DFT results

## NiFeB2 in Pmn2_1, orthorhombic
LDA results
lattice constant a: 3.053 Å
b lattice parameter: 5.053 Å
unit-cell parameter c: 3.903 Å
density: 7.511 g cm⁻³
avg. NN distance rNN: 1.946 Å
shortest bond length from B to its first coordination sphere: 1.841 Å

## RuPbO3Se in Amm2, orthorhombic
PBEsol results
lattice constant a: 3.371 Å
b lattice parameter: 6.487 Å
unit-cell parameter c: 8.557 Å
density: 7.724 g cm⁻³
avg. NN distance rNN: 2.075 Å

## tiemannite (mercury(II) selenide), biaxially strained by -2.4% in the (111) plane
PBE results
lattice constant a: 6.204 Å
density: 7.788 g cm⁻³
avg. NN distance rNN: 2.687 Å
shortest bond length from Hg to its first coordination sphere: 2.687 Å
longest Hg bond length in the first coordination shell: 2.688 Å
lattice strain perpendicular to the (111) planes: 2.017 %
observed: unstrained HgSe (cubic, F-43m): a = 6.084 Å; unstrained HgSe (zincblende, F-43m): density = 8.22 g/cm³

## VHf2Se6, atomically thin sheet
PBE results
lattice constant a: 3.650 Å
b lattice parameter: 18.97 Å
avg. NN distance rNN: 2.608 Å
out-of-plane distance between the outermost atoms: 3.231 Å

## 2H-germanium
PBE results
lattice constant a: 4.064 Å
unit-cell parameter c: 6.699 Å
density: 5.035 g cm⁻³
avg. NN distance rNN: 2.493 Å
shortest bond length from Ge to its first coordination sphere: 2.493 Å
longest Ge bond length in the first coordination shell: 2.507 Å
observed: Ge (P63/mmc): a = 3.986, c = 6.577 Å (nanostructure, synchrotron X-ray diffraction); Ge (fcc, Fd-3m): density = 5.32 g/cm³ (293 K)

## ZrTi3O8 in P2, -1.6% uniaxial strain along [001]
r²SCAN results
lattice constant a: 4.704 Å
b lattice parameter: 5.576 Å
unit-cell parameter c: 4.898 Å
density: 4.690 g cm⁻³
avg. NN distance rNN: 1.886 Å
shortest bond length from O to its first coordination sphere: 1.858 Å

## InScN2 in R-3m, rhombohedral, under uniaxial strain of +1.5% in the [0001] direction
PBE results
lattice constant a: 3.263 Å
unit-cell parameter c: 32.26 Å
density: 6.289 g cm⁻³
avg. NN distance rNN: 2.300 Å
shortest bond length from In to its first coordination sphere: 2.345 Å
longest In bond length in the first coordination shell: 2.350 Å

## GaInAg2Te4 in Ama2, orthorhombic, biaxially strained by +2% in the (001) plane
PBE results
lattice constant a: 9.328 Å
b lattice parameter: 9.299 Å
unit-cell parameter c: 12.56 Å
density: 5.551 g cm⁻³
avg. NN distance rNN: 2.737 Å
shortest bond length from Te to its first coordination sphere: 2.694 Å

## GeBrI, atomically thin sheet
PBEsol results
lattice constant a: 4.089 Å
avg. NN distance rNN: 2.860 Å
out-of-plane distance between the outermost atoms: 3.316 Å
shortest bond length from I to its first coordination sphere: 2.966 Å
longest I bond length in the first coordination shell: 2.966 Å

## ZnMgO2 in P3m1, trigonal, biaxially strained by +1.5% in the (0001) plane
LDA results
lattice constant a: 3.280 Å
unit-cell parameter c: 4.966 Å
density: 4.367 g cm⁻³
avg. NN distance rNN: 1.961 Å
shortest bond length from Zn to its first coordination sphere: 1.967 Å
longest Zn bond length in the first coordination shell: 1.968 Å

## ZnCoOTe in R3m, rhombohedral, biaxially strained by +1% in the (0001) plane
PBE results
lattice constant a: 3.533 Å
unit-cell parameter c: 18.97 Å
density: 6.511 g cm⁻³
avg. NN distance rNN: 2.096 Å
shortest bond length from O to its first coordination sphere: 1.956 Å
longest O bond length in the first coordination shell: 2.050 Å

## Ni3CoSi4 in R3, rhombohedral
PBE results
lattice constant a: 6.360 Å
unit-cell parameter c: 7.726 Å
density: 6.393 g cm⁻³
avg. NN distance rNN: 2.352 Å
shortest bond length from Ni to its first coordination sphere: 2.363 Å
longest Ni bond length in the first coordination shell: 2.778 Å

## Al2Nb3Hf3C4 in P3m1, trigonal, under 4 GPa pressure
r²SCAN results
lattice constant a: 3.195 Å
unit-cell parameter c: 19.00 Å
density: 9.062 g cm⁻³
avg. NN distance rNN: 2.318 Å
shortest bond length from Al to its first coordination sphere: 2.837 Å
longest Al bond length in the first coordination shell: 3.195 Å

## Ge2Ti2Te5 in P-3m1
rev-vdW-DF2 results
lattice constant a: 3.813 Å
unit-cell parameter c: 18.55 Å
density: 6.251 g cm⁻³
avg. NN distance rNN: 2.821 Å
shortest bond length from Ge to its first coordination sphere: 2.909 Å
longest Ge bond length in the first coordination shell: 2.909 Å

## SnSi4Ge5 in R3m, rhombohedral
PBEsol results
lattice constant a: 3.991 Å
unit-cell parameter c: 49.08 Å
density: 4.372 g cm⁻³
avg. NN distance rNN: 2.414 Å

## Bi2In3Ag3 in Pmm2, orthorhombic, under 4 GPa pressure
PBE results
lattice constant a: 4.496 Å
b lattice parameter: 6.083 Å
unit-cell parameter c: 6.851 Å
density: 9.626 g cm⁻³
avg. NN distance rNN: 2.935 Å
mean first-shell distance at the Bi site: 3.248 Å

## Mo2W3HfN6 in C2/m, monoclinic, under 6 GPa pressure
PBE results
lattice constant a: 14.85 Å
b lattice parameter: 2.881 Å
unit-cell parameter c: 5.763 Å
density: 13.55 g cm⁻³
avg. NN distance rNN: 2.175 Å
shortest bond length from Mo to its first coordination sphere: 2.163 Å

## BaCaTi2O6 in Amm2
PBEsol results
lattice constant a: 3.840 Å
b lattice parameter: 7.667 Å
unit-cell parameter c: 8.488 Å
density: 4.906 g cm⁻³
avg. NN distance rNN: 1.998 Å

## NiAuO2 in P6_3/mmc, hexagonal, under uniaxial strain of -3% in the [1-100] direction
PBEsol results
lattice constant a: 2.869 Å
unit-cell parameter c: 12.12 Å
density: 10.82 g cm⁻³
avg. NN distance rNN: 1.945 Å
shortest bond length from Au to its first coordination sphere: 2.054 Å
longest Au bond length in the first coordination shell: 2.054 Å

## GaCu2Sr in R-3m, rhombohedral
r²SCAN results
lattice constant a: 4.238 Å
unit-cell parameter c: 16.04 Å
density: 5.680 g cm⁻³
avg. NN distance rNN: 2.610 Å
observed: a = 4.271, c = 15.925 Å (diffraction)

## rutile TiO2 in P42/mnm
PBEsol results
lattice constant a: 4.592 Å
unit-cell parameter c: 2.940 Å
density: 4.279 g cm⁻³
avg. NN distance rNN: 1.943 Å
observed: a = 4.594, c = 2.958 Å (rutile, 298 K), density = 4.2 g/cm³ (rutile, specific gravity)

## La6Rh4Co13 in Im-3m
PBE results
lattice constant a: 9.194 Å

## HfSiC2 in R3m, at 6 GPa
PBE results
lattice constant a: 3.276 Å
unit-cell parameter c: 16.68 Å
density: 7.414 g cm⁻³
avg. NN distance rNN: 1.956 Å
shortest bond length from Si to its first coordination sphere: 1.878 Å
longest Si bond length in the first coordination shell: 1.974 Å

## hafnium zirconate in Pmmn, orthorhombic, biaxially strained by +0.8% in the (001) plane
PBE results
lattice constant a: 3.634 Å
b lattice parameter: 3.634 Å
unit-cell parameter c: 10.48 Å
density: 8.010 g cm⁻³
avg. NN distance rNN: 2.079 Å
shortest bond length from Hf to its first coordination sphere: 2.074 Å

## PbSnCe2O6 in R3, rhombohedral
PBEsol results
lattice constant a: 6.173 Å
unit-cell parameter c: 14.73 Å
density: 7.194 g cm⁻³
avg. NN distance rNN: 2.244 Å
shortest bond length from O to its first coordination sphere: 2.193 Å
longest O bond length in the first coordination shell: 2.448 Å

## Zn2SeTe in Pm, monoclinic, Pm ordering, 56% unlike pairs
PBEsol results
lattice constant a: 7.147 Å
b lattice parameter: 4.141 Å
unit-cell parameter c: 10.11 Å
density: 5.619 g cm⁻³
avg. NN distance rNN: 2.486 Å
β (conventional cell): 90.22 deg

## L12 Ga3Sc in Pm-3m, cubic
PBEsol results
lattice constant a: 4.046 Å
density: 6.373 g cm⁻³
avg. NN distance rNN: 2.861 Å
observed: a = 4.095 Å (diffraction)

## Mo3WS8 in Imm2
PBE+D3(BJ) results
lattice constant a: 3.150 Å
b lattice parameter: 24.16 Å
unit-cell parameter c: 5.456 Å
density: 5.823 g cm⁻³
avg. NN distance rNN: 2.400 Å

## Zn2GaSi in Fm-3m, at 12 GPa
PBE results
lattice constant a: 6.162 Å
density: 6.490 g cm⁻³
avg. NN distance rNN: 2.668 Å

## AlGaP2 in Pmc2_1, orthorhombic
PBE results
lattice constant a: 3.886 Å
b lattice parameter: 6.722 Å
unit-cell parameter c: 6.389 Å
density: 3.157 g cm⁻³
avg. NN distance rNN: 2.379 Å
shortest bond length from Ga to its first coordination sphere: 2.383 Å

## Sn5GeSi10 in P2, monoclinic, biaxially strained by -1% in the (100) plane
r²SCAN results
lattice constant a: 5.826 Å
b lattice parameter: 11.50 Å
unit-cell parameter c: 5.756 Å
density: 4.077 g cm⁻³
avg. NN distance rNN: 2.451 Å
shortest bond length from Sn to its first coordination sphere: 2.554 Å

## Ti2AlAuO6 in Pmm2, orthorhombic, under 5 GPa pressure
PBEsol results
lattice constant a: 3.331 Å
b lattice parameter: 8.698 Å
unit-cell parameter c: 3.844 Å
density: 6.199 g cm⁻³
avg. NN distance rNN: 1.858 Å